First-principles data

GW (G0W0 from r2SCAN) gives VSn2O6 [C2/m] a calculated band gap of 1.87 eV.
DFT (PBEsol) predicts that the Zn_{Ga} defect (site 2 of 3) in Cu1 Ga8 Mg2 [Cmmm] (1 of 24 replaced) has a density of states within about 0.4 eV of the Fermi level of 0.351 states/eV per atom.
hybrid DFT (HSE06) predicts that orthorhombic YTiO3 has a calculated widest gap near the Fermi level of 2.837 eV, a calculated gap between filled and empty levels of 2.146 eV and a largest spin moment on one atom of 0.733 μB. Experimentally, YTiO3 (Pnma) has a band gap of 1.0 eV (orthorhombic perovskite, Mott gap) and an ordered moment of 0.77 μB (powder, for Ti, low temperature, neutron diffraction).
PET-OMat-S (machine-learned potential) predicts that the V_{Al}^{×} defect (site 2 of 2) in Al2 Ga1 N5 Sc2 [Imm2] (relative to the pure elements, supercell of 50 atoms) has a formation energy of 8.42 eV.
DFT (PBEsol) gives Fe1 S1 Se1 [P21/c] a volume of 14.4 Å³ per atom.
DFT (r2SCAN) predicts that a (10-10) slab of Ag5 Pt1 [P-62m] (4.3 Å thick film) has a work function of 4.37 eV.
DFT (PBEsol) gives K1 S1 Sc1 Se1 [C2/m] a bulk modulus of 48 GPa.
r2SCAN+SOC predicts that a (100) slab of Pd2 Si2 Y1 [I4/mmm] (6.1 Å thick film) has a work function of 4.26 eV.
HISS+SOC predicts that C3 Nb2 Ta4 [P31m] has a density of states within about 0.4 eV of the Fermi level of 0.171 states/eV per atom.
DFT (r2SCAN) gives a neutral K interstitial in KH [Fm-3m] (32-atom cell, H-rich) a formation energy of 3.47 eV.
BLYP predicts that a (110) surface slab of Ga1 Pd1 Rh1 Zn1 (thickness ~8 Å, Sn replacing the outermost Ga atoms) has a work function of 4.25 eV.
N12 gives a (100) slab of S1 Sc3 Se2 [Immm] (5.6 Å thick film) a density of states within about 0.2 eV of the Fermi level of 0.581 states/eV per atom.
PET-OMat-S (machine-learned potential) predicts that the Pd_{Pt} defect (site 2 of 3) in Pt3 Si8 Ti4 Zr1 [Pm] (1 of 6 replaced) has a substitution energy of 0.17 eV.
DFT (r2SCAN) gives the F_{O} defect (next to 1 Ti) in Ba3 O9 Ti2 Zr1 [Amm2] (1 of 18 replaced) a substitution energy of -0.27 eV.
DFT (r2SCAN) gives the V_{Se}^{×} defect in La2 Sb1 Se1 [P4/mmm] (supercell of 32 atoms) a mean outward shift of the defect site's first shell of neighbours of 0.102 Å and a largest shift of a host atom of 0.104 Å.
DFT (PBEsol) predicts that Ge1 Hf1 Se1 [P4/nmm] has a calculated band gap of 0.00 eV.
DFT (PBEsol) predicts that a (11-20) slab of Cu1 In1 O3 [R3m] (5.1 Å thick film) (remark: doubtful: the reference from which the result counts may be unsound) has a surface energy of 1.07 J/m².
vdW-DF3-opt2 predicts that the B_{C} defect (site 1 of 2) in beta-Nb2C (16.7% B-doped) has a density of states within about 0.4 eV of the Fermi level of 0.571 states/eV per atom.
hybrid DFT (HSE06) gives a (010) slab of Cs2 K2 O4 Os1 [C2/m] (12.8 Å thick film) a net magnetic moment of 0.22 μB per atom.
DFT (PBEsol) gives Al1 B2 La1 O6 [R-3] a formation energy of -2.96 eV per atom.
hybrid DFT (HSE06) gives the (010) surface of InGa2P2Sb [Cm] (8.2 Å film) a calculated band gap of 1.73 eV.
DFT (r2SCAN) predicts that a (110) film of TiMnIrZn (about 8 Å thick, with Zr for the outermost Ti) has a density of states within about 0.2 eV of the Fermi level of 0.459 states/eV per atom, a spin polarisation near the Fermi level of 4.75 % and a largest spin moment on one atom of 3.648 μB.
hybrid DFT (HSE06) predicts that Ge1 Mg1 N2 [I-42d] has a calculated band gap of 4.00 eV. As measured, Ge1 Mg1 N2 (Pna21) has a band gap of 4.28 eV (film, optical transmittance).
DFT (r2SCAN) gives the V_{N}^{×} defect in α-Gd2NCl3 (supercell of 24 atoms) (remark: doubtful) a net spin moment of the cell of 56.85 μB and a largest spin moment on one atom of 6.867 μB.
DFT (PBEsol) predicts that a (110) surface slab of Ru1 V4 W1 (thickness ~8 Å, Rh replacing the outermost Ru atoms) (remark: doubtful: the cells may be in different spin or electronic states, so their differences needn't come from the stated change) has a work function of 4.76 eV.
WC gives Mn1 O3 Zn2 [Cc] a largest spin moment on one atom of 4.321 μB.
PET-OMat-S (machine-learned potential) gives Ag2 Ge1 Mg1 Se4 [I-4] a volume of 26.6 Å³ per atom.
DFT (r2SCAN) predicts that the (001) surface of Na3Ca2TaO6 [Fddd] (9.8 Å film) has a calculated smallest direct gap of 3.189 eV.
hybrid DFT (HSE06) predicts that a (11-20) slab of Al3 As3 In1 Sb1 [P3m1] (10.4 Å thick film) has a calculated smallest direct gap of 1.832 eV.
r2SCAN+SOC predicts that Pb substituting for Ga (next to 3 As and 1 P) in InGa3PAs3 [Pmm2] (1 in 12) has a substitution energy of 1.96 eV.
r2SCAN+SOC predicts that the Na_{Si} defect in beta-MoSi2 (1 of 18 replaced) (remark: doubtful: it includes the strain energy of another functional's geometry) has a substitution energy of 2.77 eV.
SevenNet-0 (machine-learned potential) gives Y3Ir2In4 [P-6] a shear modulus (Hill average) of 14.79 GPa, a Young's modulus (Hill average) of 41.83 GPa, an elastic constant C11 of 100.2 GPa, an elastic constant C12 of 66.35 GPa, an elastic constant C13 of 77.53 GPa and an elastic constant C33 of 88.64 GPa.